{"compound": "rock-salt RbI", "space_group": "Fm-3m, No. 225", "method": "r²SCAN0", "volume [Å³ per atom]": 50.4, "experimental value": "volume = 49.47 Å³/atom (diffraction)"}
{"compound": "K2Si4O9", "space_group": "P63/m, No. 176", "method": "BLYP", "calculated E_gap [eV]": 4.60}
{"compound": "AgBiP2Se6", "space_group": "R-3, No. 148", "system": "geometry optimized at the r²SCAN+rVV10 level", "method": "LAK", "calculated E_gap [eV]": 1.95, "experimental value": "band gap = 1.4 eV (powder, 295 K, diffuse reflectance)"}
{"compound": "Ba", "space_group": "Im-3m, No. 229", "method": "DFT-LDA", "C33 [GPa]": 13.6, "C44 [GPa]": 12.0, "C66 [GPa]": 12.0, "experimental value": "C44 = 9.5 GPa (300 K, inelastic neutron scattering)"}
{"compound": "CdI2-type TiCl2", "space_group": "P-3m1", "method": "HSE06+D3", "remark": "it relaxed far from the starting structure", "calculated E_gap [eV]": 2.44}
{"compound": "GdPt2", "space_group": "Fd-3m, No. 227", "method": "BLYP", "Gd spin moment [μB]": 6.89}
{"compound": "orthorhombic LaGaO3", "space_group": "Pnma", "method": "optB88-vdW", "G (polycrystalline average) [GPa]": 79.2, "isotropic Young's modulus [GPa]": 204, "Poisson's ratio of a randomly oriented polycrystal": 0.290, "C11 [GPa]": 243, "C12 [GPa]": 104, "C13 [GPa]": 106}
{"compound": "polydymite (Ni3S4)", "method": "HSE06+D3", "remark": "D3 may have made this false", "E_f [eV atom⁻¹]": -0.54, "experimental value": "formation enthalpy = -301.2 kJ/mol (298 K)"}
{"compound": "MnSiO3", "space_group": "P21/c", "method": "PBE0", "calculated direct band gap [eV]": 4.96}
{"compound": "BiTeCl", "space_group": "P63mc, No. 186", "method": "revPBE", "remark": "it relaxed far from the starting structure", "calculated E_gap [eV]": 1.71, "experimental value": "band gap = 0.77 eV (an absorption edge that doping may raise slightly, at 5 K, by infrared transmission, on thin flakes)"}
{"compound": "BaSn2S5", "space_group": "Pccn", "method": "r²SCAN0", "unit cell dimension a [Å]": 6.673, "cell length b [Å]": 10.663, "lattice constant c [Å]": 11.597, "experimental value": "a = 6.674, b = 10.607, c = 11.394 Å (293 K, diffraction, on the paper's own axes)"}
{"compound": "B19 TiPt", "space_group": "Pmma, No. 51", "method": "PBE0", "remark": "in its own antiferromagnetic order", "net spin moment [μ_B/atom]": 0.00}
{"compound": "monoclinic TlGaSe2", "space_group": "C2/c, No. 15", "system": "geometry optimized at the r²SCAN+rVV10 level", "method": "G0W0 from PBE", "calculated E_gap [eV]": 2.07, "experimental value": "band gap = 1.93 eV (indirect)"}
{"compound": "B2 CsI", "method": "HSEsol", "unit cell dimension a [Å]": 4.537, "experimental value": "a = 4.568 Å (CsCl structure, 299 K)"}
{"compound": "CoP2", "space_group": "P21/c", "system": "on the r2SCAN structure", "method": "HSE", "calculated direct band gap [eV]": 0.77, "experimental value": "band gap = 0.34 eV (powder, temperature dependence of resistivity)"}
{"compound": "corundum-type Co4Nb2O9", "method": "PBE+U", "Co spin moment [μB]": 2.55, "experimental value": "ordered moment = 2.52 μB (trigonal, for Co, neutron diffraction)"}
{"compound": "CdI2-type CoBr2", "method": "DFT-LDA", "Co spin moment [μB]": 1.55, "experimental value": "ordered moment = 2.8 μB (for Co, neutron diffraction)"}
{"compound": "Tl6SI4", "space_group": "P4/mnc, No. 128", "method": "PBE0", "volume [Å³ per atom]": 40.4, "experimental value": "volume = 36.69 Å³/atom (293 K, diffraction)"}
{"compound": "cubic PrH2", "method": "vdW-DF2", "E_f [eV atom⁻¹]": -0.67, "experimental value": "formation enthalpy = -47.4 kcal/mol, or -0.685 eV/atom (298 K)"}
{"compound": "alpha-Nb2C", "space_group": "Pnma, No. 62", "method": "optB88-vdW", "volume [Å³ per atom]": 14.1}
{"compound": "Rb(H2SeO3)(HSeO3)", "space_group": "P212121, No. 19", "method": "AM05", "unit cell dimension a [Å]": 6.046, "cell length b [Å]": 6.464, "lattice constant c [Å]": 18.186, "experimental value": "a = 5.919, b = 6.252, c = 17.951 Å (diffraction, on the paper's own axes)"}
{"compound": "CeRhIn5", "space_group": "P4/mmm, No. 123", "method": "MS2", "volume [Å³ per atom]": 23.1}
{"compound": "MnI2", "space_group": "P-3m1, No. 164", "system": "r2SCAN+U+rVV10 relaxed structure", "method": "r²SCAN with its own U and V", "Mn spin moment [μB]": 4.70, "experimental value": "ordered moment = 4.6 μB (CdI2 type, for Mn, helimagnetic phase)"}
{"compound": "HoCoO3", "space_group": "Pnma, No. 62", "method": "HSEsol", "remark": "4f levels left out", "calculated direct band gap [eV]": 3.16}
{"compound": "NdVO4", "space_group": "I41/amd", "method": "LAK", "unit cell dimension a [Å]": 7.392, "lattice constant c [Å]": 6.500, "experimental value": "a = 7.329, c = 6.436 Å (zircon)"}
{"compound": "BaHgSe2", "space_group": "Pmc21, No. 26", "system": "geometry optimized at the r²SCAN+rVV10 level", "method": "HSE06 with spin-orbit coupling", "calculated E_gap [eV]": 1.47, "experimental value": "band gap = 1.56 eV (optical diffuse reflectance spectroscopy)"}
{"compound": "CaZn2N2", "space_group": "P-3m1, No. 164", "method": "r²SCANh", "calculated E_gap [eV]": 1.81, "experimental value": "band gap = 1.8 eV (trigonal P-3m1, powder, 300 K, diffuse reflectance)"}
{"compound": "NiSO4", "space_group": "Cmcm", "method": "r²SCAN+D3", "Ni spin moment [μB]": 1.68, "experimental value": "ordered moment = 2.1 μB (CrVO4 type, for Ni, neutron diffraction)"}
{"compound": "rock-salt LaS", "space_group": "Fm-3m, No. 225", "method": "rev-vdW-DF2", "C33 [GPa]": 211, "C44 [GPa]": 22.0, "C66 [GPa]": 22.0}
{"compound": "BaV2O5(SeO3)", "space_group": "Pnma", "method": "optB88-vdW", "calculated E_gap [eV]": 1.82, "experimental value": "band gap = 2.13 eV (powder, UV-vis diffuse reflectance)"}
{"compound": "NiSO4·H2O", "space_group": "C2/c", "method": "vdW-DF-cx", "E_f [eV atom⁻¹]": -1.15}
{"compound": "2H-SnS2", "method": "GGA-PBEsol", "remark": "without LO-TO splitting", "highest Γ-point phonon frequency [cm^-1]": 339, "experimental value": "highest zone-centre phonon = 339 cm⁻¹ (single crystal, room-temperature far-infrared reflectivity)"}